r²SCAN+SOC run on orthorhombic Hf2ZrN (Pnna), neutral native Zr interstitial, 32-atom cell, from the pure elements (remark: doubtful: it includes the strain energy of another functional's geometry) finished: defect formation energy = 4.39 eV
r2SCAN meta-GGA run on Ba2CaNi3Sn3Ge6 (Fmm2) finished: mean nearest-neighbour (NN) distance of calcium for a coordination number of 17 = 3.441 angstrom
HSE06 hybrid DFT run on monoclinic ordered Sn0.5Ge6.5C (Cm), neutral vacancy on the C sublattice (site 1 of 2), 48-atom cell, from the pure elements (remark: doubtful: it includes the strain energy of another functional's geometry) finished: defect formation energy = -2.04 eV
r2SCAN meta-GGA run on tetragonal La2Ni4AgSi3 (P-4m2), neutral Si-on-Ni antisite (site 2 of 3), 30-atom cell finished: average outward displacement of the defect's nearest neighbors = 0.102 angstrom, maximum host-atom displacement = 0.123 angstrom
DFT-LDA run on orthorhombic DySI (Pmmn), 2D slab, 1 layer (remark: not the ground state) finished: maximum local spin moment = 5.017 μB
r2SCAN meta-GGA run on monoclinic YScIn2N4 (P2/m), neutral Y-on-Sc antisite, 32-atom cell, from the pure elements finished: defect formation energy = 0.19 eV
HSE06 hybrid DFT run on rhombohedral ordered Sc0.25In0.5Al0.25N (R-3m), neutral vacancy on the N sublattice (next to 3 In and 3 Sc), 32-atom cell (remark: doubtful: the moment doesn't fit the electron count, so bands are partly filled on this k-mesh) finished: calculated largest gap near EF = 1.687 eV, calculated energy of the lowest unoccupied state relative to the highest occupied state = 0.000 eV, total spin magnetic moment of the cell = 0.750 μB, maximum local spin moment = 0.078 μB
r²SCAN-L run on orthorhombic YZrZn (Cmcm) finished: N(E) within ~0.4 eV of EF = 0.842 states/eV per atom
BEEF-vdW run on rhombohedral ordered HfTa0.5Nb0.5C2 (R-3m), neutral vacancy on the Nb sublattice, 32-atom cell, from the pure elements (remark: doubtful: it includes the strain energy of another functional's geometry) finished: defect formation energy = 6.52 eV
r2SCAN meta-GGA run on ErZn, (110) surface slab, about 7 Å thick finished: work function φ = 3.65 eV
OFR2 run on orthorhombic NiSn2(100) slab (Pnma), 10.1 Å film finished: work function φ = 4.28 eV
r2SCAN meta-GGA run on trigonal Hf4In2BN(10-10) slab (P-3m1), 8.6 Å film finished: work function φ = 3.89 eV
r2SCAN meta-GGA run on orthorhombic Sr2IrGe(110) slab (Amm2), 9.5 Å film finished: N(E) within ~0.2 eV of EF = 0.537 states/eV per atom
GGA-PBEsol run on tetragonal BaPtGa3 (I4mm), neutral vacancy on the Pt sublattice, 25-atom cell finished: N(E) within ~0.4 eV of EF = 0.485 states/eV per atom
r²SCAN+rVV10 run on rhombohedral Sc3ZrCo8 (R3m), Cd substitutional on Sc (next to 12 Co, 1 Sc and 3 Zr), 1 in 9 finished: N(E) within ~0.4 eV of EF = 0.861 states/eV per atom, spin polarization P close to the Fermi level = -44.12 %, total spin magnetic moment of the cell = 27.18 μB, maximum local spin moment = 1.609 μB
optB88-vdW run on orthorhombic In2AlP3 (C222_1) finished: calculated largest gap near EF = 1.484 eV, calculated energy of the lowest unoccupied state relative to the highest occupied state = 1.484 eV
MS0 run on InSb4Te7 (P-3m1), neutral Te vacancy (site 4 of 4), 36-atom cell, from the pure elements (remark: doubtful: it includes the strain energy of another functional's geometry) finished: defect formation energy = 1.40 eV
MACE-MPA-0 (machine-learned potential) run on monoclinic Li2BaSiSSe3 (Cm), Cl substitutional on Se (site 1 of 2), 1 in 12 finished: ΔE_sub = -0.11 eV
BLYP run on Hf3Ge2 (P4/mbm), Na substituting for Hf (4-fold site), 1 in 18 (remark: doubtful: it includes the strain energy of another functional's geometry) finished: ΔE_sub = 1.54 eV
AM05+SOC run on La4Ce2CoSn2 (Amm2) (remark: doubtful: it includes the strain energy of another functional's geometry) finished: formation energy referenced to the P-62m phases of La6CoSn2 and Ce6CoSn2 = 58.77 meV atom⁻¹
vdW-DF3-opt2 run on ZrNbSe4, 2D slab finished: calculated energy of the lowest unoccupied state relative to the highest occupied state = 0.000 eV
r2SCAN meta-GGA run on monoclinic Zn3Mo2O9 (P2_1/m), As substitutional on Mo (site 2 of 2), 1 in 4 finished: length of lattice vector a = 7.665 angstrom, lattice parameter b = 7.017 angstrom, c-axis length = 8.118 angstrom, average distance from the dopant site to its 4 nearest neighbors = 1.694 angstrom, relative change in volume per atom = -4.669 %
r2SCAN meta-GGA run on tetragonal NbV3Cr2Co2 (I4mm) (remark: doubtful) finished: total magnetic moment per atom = 0.29 μB per atom
r2SCAN meta-GGA run on tetragonal RuNiGe4 (I4/mcm) finished: N(E) within ~0.4 eV of EF = 0.391 states/eV per atom
SevenNet-l3i5 (machine-learned potential) run on rhombohedral Ti3Ta2Al2C3 (R3m), Hg substitutional on Al (next to 6 Al, 3 Ta and 3 Ti), 1 in 8 finished: ΔE_sub = 0.95 eV
TASK run on M'-YTaO4, Gd substitutional on Ta, 1 in 4 finished: calculated largest gap near EF = 4.331 eV, calculated energy of the lowest unoccupied state relative to the highest occupied state = 0.503 eV; vs expt.: YTaO4 (P2/c): optical gap = 5.1 eV (at an unstated temperature, from absorption and luminescence, on a powder)
r2SCAN meta-GGA run on rhombohedral Hf3C2(11-20) slab (R-3m), 9.8 Å film finished: work function φ = 3.24 eV
HSE06 hybrid DFT run on orthorhombic Ba2Lu2O5 (Ima2), Se substitutional on O (site 1 of 3), 1 in 20 finished: calculated largest gap near EF = 3.795 eV, calculated energy of the lowest unoccupied state relative to the highest occupied state = 3.795 eV
GGA-PBEsol run on orthorhombic Hg3S2Se(010) slab (Cmc2_1), 3.6 Å film finished: E_surf = 0.16 J/m2
HSE06 hybrid DFT run on orthorhombic LaCo2Ga5(100) slab (Immm), 9.9 Å film (remark: doubtful: it includes the strain energy of another functional's geometry) finished: E_surf = 1.41 J/m2
r2SCAN meta-GGA run on Al2NP (Pmn21) finished: length of lattice vector a = 3.427 angstrom, lattice parameter b = 6.177 angstrom, c-axis length = 5.535 angstrom
DFT-LDA run on CdZnSi2As4 (I-4) finished: mean atomic volume = 22.0 Å3/atom